First-principles data

trigonal Bi2Cs3I6Br3 in P-3m1, tellurium atom occupying an iodine lattice site by r2SCAN+rVV10, against HSE06's band edges → trap depth of the deepest defect level, relative to the nearest band edge 1.24 eV, defect donor level below the conduction band edge 1.46 eV, depth of the impurity acceptor level above the top of the valence band 1.24 eV
monoclinic Nb6C5, dilute In solute by r²SCAN → solution enthalpy ΔH_sol of indium 3.16 eV, solution energy of In referenced to its chemical potential at saturation 3.16 eV, V(cell with one In solute) − V(pristine cell) 3.9 Å³
orthorhombic AlMn5 in Cmmm, compare: mixture by LDA against the same mixture relaxed again → E(compound) − E(competing-phase mixture) in DFT-LDA -11 meV per atom
Zr2Fe3Al in P63/mmc, (0001) surface by r2SCAN+rVV10 → specific surface energy 2.50 J/m2
orthorhombic AlNaO2 in Pna2_1 by r2SCAN+rVV10 → splitting between the lowest and next conduction bands at the conduction band minimum 3.71 eV, minimum VB1–VB2 splitting over states near the VBM 0.00 eV, effective hole mass mh* along the direction of smallest mass 3.75 m_e, maximum eigenvalue of the hole effective-mass tensor 7.24 m_e, magnitude of the exchange splitting of the valence band edge 0.00 eV, energy separation between the highest and second-highest valence bands at the VBM k-point 0.00 eV
trigonal Al2Ir3Ti in P-3m1 by r²SCAN (remark: the magnetic order is undecided) → magnetic moment 0.16 μB/atom
monoclinic Al2S3 in Cc by HSE06 → calculated band-gap energy 4.00 eV [measured: Al2S3 (P61): band gap = 4.1 eV]
hexagonal InTa2C in P6_3/mmc, (10-10) face by r²SCAN → specific surface energy 1.81 J/m2
monoclinic ZnN2H4Te in P2_1, scheme: MBD-FI, parts: layers by HSE06 without dispersion (on r2SCAN+D4's structures) → HSE06 exfoliation energy without dispersion correction 8.3 meV Å⁻²
orthorhombic Pb4NaSe5 in Immm, (011) face by r2SCAN+rVV10 → specific surface energy 0.45 J/m2
monoclinic ordered CdGeSb0.5P1.5 in C2 by r2SCAN+rVV10 → shear modulus G 33 GPa, E-modulus 86 GPa
In3GaSb4 in P-43m, interstitial Ga by the study of a defect (r2SCAN+rVV10, against HSE06's band edges) → mid-gap defect formation energy in the most favourable chemical-potential limit 1.21 eV, formation energy of the interstitial with the Fermi level at midgap, referenced to the pure element 1.20 eV
tetragonal BaO2 in I4/mmm by r2SCAN+rVV10 → shear modulus G 42 GPa, E-modulus 107 GPa
monoclinic MoYB3 in P2_1/m by r²SCAN → elongation of the equilibrium crystal shape 1.04, Wulff shape flatness 1, percentage area of the main crystallographic form in the equilibrium habit 27 %, Wulff-averaged surface energy 2.293 J/m2, E_form (5 nm NP) -0.437 eV/atom, Wulff shape sphericity Ψ 0.93
ilmenite NaSbO3 in R-3 by G0W0@r2SCAN (with r2SCAN's spin-orbit coupling added) → calculated minimum direct band gap (G0W0+SOC) 5.89 eV, calculated G0W0+SOC direct–fundamental gap difference 0.18 eV
D023 Al3Hf in I4/mmm by r²SCAN → E_form -0.44 eV/atom [measured: formation enthalpy = -148 kJ/mol (give or take 0.021, at 300 K, by direct drop calorimetry)]
orthorhombic PtMo5Ta6 in Immm by r²SCAN → density 14.68 g/cm³, formation energy ΔEcp relative to the most competing phases -28 meV per atom, crystal binding energy relative to isolated atoms 7.11 eV/atom, electronic density of states at the Fermi level N(EF) 0.45 per eV per atom
CdAs2O6 in P-31m by r2SCAN+rVV10 → calculated band-gap energy 3.08 eV
tetragonal CrCu2Se4 in P-42m by r2SCAN+rVV10 → magnetic moment 0.00 μB/atom
rhombohedral WMn3O6 in R-3 by r2SCAN+U+rVV10 (remark: the magnetic order is undecided) → magnetic moment 0.00 μB/atom
cubic Al2Hf in Fd-3m, ISPIN = 1 by r²SCAN → V/N 17.1 Å³/atom
RuSbS in P21/c by HSE06 with spin-orbit coupling where it matters, averaged at 300 K, over all directions → HSE06 mean hole effective mass mh* 0.65 m_e
Lu7Bi8ZrO32 in I222, (101) surface by r²SCAN → specific surface energy 1.10 J/m2
cubic InPd in Pm-3m, (221) face by r²SCAN → vacuum work function 4.40 eV
rhombohedral ordered Hf0.5Ti0.5N in R-3m, dilute Cu solute by r²SCAN → solution enthalpy ΔH_sol of copper 1.51 eV, solution energy of Cu referenced to its chemical potential at saturation 1.51 eV, V(cell with one Cu solute) − V(pristine cell) -2.8 Å³, enthalpy of solution at saturation relative to that from the pure element 0.00 eV
rhombohedral CuSbS3 in R-3 by HSE06 → calculated band-gap energy 1.19 eV
monoclinic C5H8O4 in P2_1/c by HSE06 → calculated band-gap energy 4.83 eV
monoclinic InSb3Se6 in P2_1/m by HSE06+D3 → calculated Eg^dir 0.88 eV, calculated band-gap energy (incl. SOC) 0.81 eV, density 6.03 g/cm³, formation energy ΔEcp relative to the most competing phases 18 meV per atom
monoclinic AgGeSiP3 in Cc by HSE06 → calculated band-gap energy 0.55 eV
orthorhombic Al20Gd11SbO48 in F222, gap: HSE06, wavelength: 589, thickness: 500 by r2SCAN with independent particles and HSE06's gap, at long wavelengths → zero-frequency IPA refractive index n(0) 1.88, zero-frequency birefringence at the independent-particle level 0.002
rock-salt ScP in Fm-3m by r²SCAN → shear modulus G 70 GPa, E-modulus 171 GPa
hexagonal Ni6WTi in P-6m2 by r²SCAN → elongation of the equilibrium crystal shape 1, Wulff shape flatness 1, percentage area of the main crystallographic form in the equilibrium habit 35 %, Wulff-averaged surface energy 2.58 J/m2, E_form (5 nm NP) -0.010 eV/atom, Wulff shape sphericity Ψ 0.95